K2BiSbO6 in R3, no. 146 was studied in DFT (PBE), where its calculated electronic band gap equals 1.52 eV. Within DFT (PBE), a (11-20)-oriented EuGe2-type calcium disilicide surface (thickness t = 7.7 Å) is found to have a calculated electronic band gap of 0.00 eV. Measurements on bulk CaSi2 (3-layer polytype, R-3m) find a band gap of 0 eV (metallic, no gap).